Computed values

Pb2Si3Ge5 (space group C2) / PET-MAD-S 1.6 (machine-learned potential) / Debye temperature derived from elastic moduli: 281.0 K
half-Heusler SnAuY, neutral Sn<sub>Au</sub> defect, supercell size: 24 atoms, reference: pure elements / MACE-MPA-0 (machine-learned potential) / formation energy E<sub>f</sub>: 2.29 eV
L11 CuNi (10-10), 3.6 Å thick film / GGA-PBEsol / ⟨d<sub>NN</sub>⟩: 2.380 Å / height difference between the highest and lowest nuclei in the film: 2.468 Å / minimum nearest-neighbour distance: 2.318 Å
hexagonal SnKAs (space group P6<sub>3</sub>mc) / r²SCAN / E<sub>f</sub>: -0.50 eV atom⁻¹
R8 germanium, As<sub>Ge</sub> defect (site 2 of 2), 1/32 substitution / r²SCAN / a: 9.918 Å / c: 5.926 Å / average distance from the dopant site to its 4 nearest neighbors: 2.546 Å / per-atom volume change ΔV/V<sub>0</sub>: 0.797 %
BiInAsSb (space group R3m), neutral As-on-In antisite, 28-atom cell / GGA-PBEsol / mean radial displacement of the defect's first coordination shell (positive outward): -0.077 Å / maximum host-atom displacement Δr<sub>max</sub>: 0.158 Å
rhombohedral yttrium orthoaluminate (YAlO<sub>3</sub>) (space group R-3c), (11-20) surface, 8.0 Å thick film / HSE06@PBE / ionization energy: 7.65 eV
monoclinic ZrHfSe<sub>2</sub>Te<sub>2</sub> (space group Cm), two-dimensional structure, 2 ML / rev-vdW-DF2 / electronic density of states near the Fermi level (within about 0.2 eV): 0.174 states/eV per atom
rhombohedral Al<sub>4</sub>Ga<sub>3</sub>P<sub>7</sub> (space group R3m), Zn<sub>Ga</sub> defect (site 3 of 3), 1/9 substitution / GGA-PBEsol / substitution energy E<sub>sub</sub>: 1.07 eV
GaAl4As5 (space group Cm), (010) surface, 8.0 Å film / r²SCAN / ⟨d<sub>NN</sub>⟩: 2.430 Å / height difference between the highest and lowest nuclei in the film: 6.497 Å / minimum nearest-neighbour distance: 2.418 Å
monoclinic RhRu (space group C2/m) / LAK (remark: doubtful: it includes the strain energy of another functional's geometry) / mixing enthalpy (reference states: Ru and Rh, both in space group P63/mmc): 18.78 meV/atom
tetragonal NiZr<sub>2</sub> (101) (space group I4/mcm), 10.0 Å thick film / GGA-PBE (remark: doubtful: it includes the strain energy of another functional's geometry) / surface formation energy: 1.72 J/m2
monoclinic W<sub>2</sub>MoTiGe<sub>8</sub> (space group Pm) / PW91 (remark: doubtful: it includes the strain energy of another functional's geometry) / energy relative to the composition-weighted average of TiMo<sub>3</sub>Ge<sub>8</sub> and TiW<sub>3</sub>Ge<sub>8</sub> in their Pm forms: -1.230 meV/atom
monoclinic ordered Si<sub>0.25</sub>Ge<sub>0.75</sub>O<sub>2</sub> (space group P2) / r²SCAN / cell volume per atom: 8.8 Å³ per atom
NbWS2Te2 (space group P-6m2), Fe substituting for W, 1 in 4 / rev-vdW-DF2 / substitution energy E<sub>sub</sub>: 0.33 eV
PtS (space group P42/mmc), (101) surface, 6.0 Å film / GGA-PBE / WF: 5.48 eV
trigonal NiFeMn (11-20) (space group P3m1), 3.6 Å thick film / GGA-PBE (remark: doubtful) / electronic density of states near the Fermi level (within about 0.2 eV): 1.767 states/eV per atom
SiO2, (0001) film, about 7 Å thick / HSE06@PBE / electron affinity (EA): 4.42 eV
rhombohedral ordered Mg<sub>0.5</sub>Zn<sub>0.5</sub>O (11-20) (space group R-3m), 4.6 Å thick film / GGA-PBE / surface formation energy: 1.80 J/m2
epsilon-gallium(II) selenide, two-dimensional structure, 4 ML / HSE06@PBE / calculated minimum direct band gap: 1.820 eV; vs experimental value: bulk GaSe (2H epsilon layered hexagonal, P-6m2): smallest direct gap 2.02 eV (300 K, optical absorption)
trigonal ordered Sn<sub>0.75</sub>Ge<sub>0.25</sub> (11-20) (space group P3m1), 6.8 Å film with H-terminated surfaces / LDA / electron affinity (EA): 3.96 eV
rhombohedral SnGeSSe (space group R3m) / GGA-PBEsol / a: 3.982 Å / c: 19.93 Å
Sc2AlInN4 (space group Cm), (010) surface, 7.8 Å film / BLYP / electron affinity (EA): 3.01 eV
orthorhombic Nb<sub>4</sub>SiGe<sub>2</sub>Sn<sub>3</sub> (space group Imm2) / GGA-PBEsol / average distance d<sub>avg</sub> from Nb to the 4 nearest atoms: 2.573 Å